Simulation summary

Tl2NiMnO6 (P21/c); r2SCANh; theoretical energy band gap: 1.35 eV
CuScS2 (P3m1); r2SCANh; net spin moment: 0.00 Bohr magnetons per atom
chalcopyrite CdSiAs2 (I-42d); r2SCAN, quasi-harmonic to first order; c-axis CTE at 300 K (r2SCAN): 0.7 ppm/°C
Bi3IrO7 (Cmcm), (121) surface; r2SCAN (remark: perhaps lowered by a distortion); specific surface energy: 0.64 J/m^2
ZnSnN2 (P-4m2), temperature: 300, grain: 20; r2SCAN; maximum directional lattice thermal conductivity at 300 K from the Boltzmann transport equation with r2SCAN: 65.96 W m-1 K-1; isotropic average of the lattice thermal conductivity tensor at 300 K without isotopic disorder (phonon Boltzmann equation, r2SCAN meta-GGA): 73.88 W m-1 K-1; Γ_4ph/Γ_total of heat-carrying phonons at 300 K (r2SCAN, BTE): 6.0 %; phonon mean free path at 50% cumulative lattice thermal conductivity at 300 K (BTE, r2SCAN): 147.3 nm; lattice thermal conductivity κa at 300 K from r2SCAN BTE calculations: 65.96 W m-1 K-1; lattice thermal cond. κ_latt ∥ b (T = 300 K, r2SCAN, Boltzmann eq.): 65.96 W m-1 K-1
Ag2BeGeTe4 (I-4), temperature: 600, bands: hse06, carriers: electrons, doping: 19; phonons at Γ and the response to a field (r2SCAN+rVV10); AMSET input static dielectric constant ε0: 13.0; effective polar optical phonon energy: 20 meV
Ba2PbTiO6 (P4mm); r2SCAN, without spin-orbit coupling, over all directions; conduction-band effective mass: 0.45 m_e
V2BrClF4 (P2/m), temperature: 300; HSE06+D3 (remark: without scattering by spins, k-mesh untested); BTE-calculated κ_latt in the direction of easiest heat flow at 300 K (DFT-HSE06): 11.27 W m-1 K-1; mean lattice contribution to the thermal conductivity at 300 K with all elements monoisotopic (Boltzmann equation, HSE06): 7.60 W m-1 K-1; aa component of the lattice thermal conductivity tensor at 300 K (phonon Boltzmann equation, DFT-HSE06): 0.85 W m-1 K-1; b-axis lattice thermal conductivity at 300 K (HSE06, phonon BTE): 11.27 W m-1 K-1; phonon thermal conductivity along c at 300 K from Boltzmann transport calculations with the HSE06 hybrid functional: 10.53 W m-1 K-1
GaSiPN4 (R3), (0001) surface plane; r2SCAN; specific surface energy: 2.43 J/m^2
karrooite (MgTi2O5) (Cmcm); r2SCAN (remark: without LO-TO splitting); maximum zone-center phonon frequency (no LO-TO splitting): 751 1/cm [expt.: highest zone-centre phonon = 784 cm⁻¹ (at room temperature, by Raman spectroscopy, on a powder)]
Ti3Po2O10 (C2/c); r2SCAN; mass per unit volume: 6.65 g/cc; energy above the lowest-energy combination of other phases: 17 meV per atom; E_coh: 5.53 eV per atom
Hg2As3P (C2); perturbation theory (r2SCAN); ε∞ (AMSET input): 14.2
KY2AgO4 (P-3m1); r2SCAN; ion-clamped dielectric constant (r²SCAN): 3.94
BaYMnH6 (F-43m); HSEsol; theoretical minimum vertical gap between the valence and conduction bands: 2.21 eV; theoretical SOC-corrected band gap: 1.94 eV; mass per unit volume: 4.95 g/cc; energy above the lowest-energy combination of other phases: 154 meV per atom
Re2IrB6 (Cmcm); r2SCAN; TDDFT reflectance at 58.4 nm: 45.8 %; TDDFT reflectance at 30.4 nm: 1.24 %; TD-DFT optical penetration depth δp at λ = 58.4 nm: 5.4 nm; TD-DFT optical penetration depth δp at λ = 30.4 nm: 29.2 nm
BeAl2SiN4 (I-42m); r2SCAN; atomic volume: 9.4 Å³/atom
Nb12GaGe3 (Fm-3), (111) surface plane; r2SCAN; specific surface energy: 2.01 J/m^2
Nb3W (P4/mmm); r2SCAN; net spin moment: 0.00 Bohr magnetons per atom
Mo2B (Cmcm); r2SCAN; mass per unit volume: 9.24 g/cc; energy above the lowest-energy combination of other phases: 21 meV per atom; E_coh: 6.15 eV per atom; Fermi-level density of states: 0.38 per eV per atom [expt.: Mo2B (tetragonal, I4/mcm): density = 9.26 g/cm³]
MgZnS2 (P-4m2), bands: hse06, direction: fastest, kelvin: 300, field: 100, length: 50; ensemble Monte Carlo (on r2SCAN's valleys corrected by HSE06); electron peak velocity v_peak: 1.60 10⁷ cm/s; applied field needed to bring electrons to 90% of their highest drift velocity: 92 kV/cm; electric field at peak electron drift velocity: 120 kV/cm; percentage fall in electron velocity from its maximum on doubling the field: 32 %; drift velocity of electrons in an electric field of 100 kV/cm: 1.52 10⁷ cm/s; mean electron energy ⟨E⟩ (F = 100 kV/cm): 0.141 eV
α-BeO, temperature: 300; Boltzmann equation in the hybrid HSE06; average κL at 300 K (HSE06, BTE): 389.00 W m-1 K-1; lowest directional lattice thermal conductivity at 300 K from the Boltzmann transport equation with HSE06: 382.53 W m-1 K-1; κph anisotropy ratio (max/min, 300 K, HSE06-BTE): 1.03; avg. phonon linewidth/frequency (300 K, BTE, HSE06): 0.17 %; relative coherence contribution to the lattice thermal conductivity at 300 K (BTE, HSE06): 0.02 % [expt.: thermal conductivity = 272 W/(m K) (ceramic, 300 K, 2% porosity)]
BeGa2O4 (I-42d), temperature: 300; Boltzmann equation in r2SCAN; r2SCAN BTE lattice thermal conductivity at 300 K, averaged over x, y and z: 24.54 W m-1 K-1; r2SCAN phonon thermal conductivity κph in the direction of poorest heat conduction at 300 K: 24.0 W m-1 K-1; max/min LTC anisotropy at 300 K (DFT-r2SCAN + BTE): 1.07; ⟨Γ/ω⟩ (phonon BTE, r2SCAN, 300 K): 0.63 %; ratio of coherence conductivity κc to total lattice thermal conductivity κL at 300 K (BTE with the r2SCAN functional): 1.48 %
Li6Mg2SnSe6 (R-3); r2SCAN; mass per unit volume: 3.80 g/cc; energy above the lowest-energy combination of other phases: 51 meV per atom; E_coh: 3.35 eV per atom
La3WO7 (P2_1/m); r2SCAN+U with the gap of HSE06, with independent particles; 365 nm k value of the film: 0.05; film n at 365 nm: 2.39
DyZnGa (P-6m2); r2SCAN; G-modulus: 65 GPa; Young's modulus E: 155 GPa
Si3As4 (C2/m); r2SCAN; theoretical energy band gap: 1.15 eV
MnHg2In4Pb2 (C2/m); r2SCAN; ΔHf: 0.04 eV per atom
Sr2TiTaO6 (Fm-3m); G0W0 from r2SCAN; G0W0 band narrowing at the Fermi level (r2SCAN starting point): 5 %; occupied bandwidth from G₀W₀ on top of r²SCAN: 0.59 eV; quasiparticle renormalization factor Z at EF from G₀W₀ on top of r²SCAN: 0.57
BaCaTiO4 (P21/c); HSE06; theoretical energy band gap: 5.90 eV
K3TaNb2B6O18 (Pmn2_1); DD-r2SCANH with spin-orbit coupling; theoretical energy band gap: 6.67 eV
NaCoPtO4 (P4_122), (110) surface plane, nonmagnetic calculation; r2SCAN; specific surface energy: 1.39 J/m^2
Li3N (Pm-3m), temperature: 600, bands: hse06, doping: 21; Boltzmann transport at a constant relaxation time (r2SCAN's bands fitted to HSE06's, with spin-orbit coupling); (S²σ)_max for electron doping (CRTA, τ = 10 fs, T = 600 K): 6.9 μW/(cm K²); doping-optimised n-type power factor along the most favourable axis at 600 K for a 10 fs scattering time: 6.9 μW/(cm K²); n-type power factor anisotropy at 600 K (best-axis peak over worst-axis value at the same doping): 1.0; thermopower at 600 K for hole doping of 10²¹ cm⁻³ within the constant scattering time approximation: 198 uV/K; hole conductivity effective mass at p = 10²¹ cm⁻³ and 600 K: 2.66 m_e; Nv*K* (p = 10²¹ cm⁻³, T = 600 K): 2.4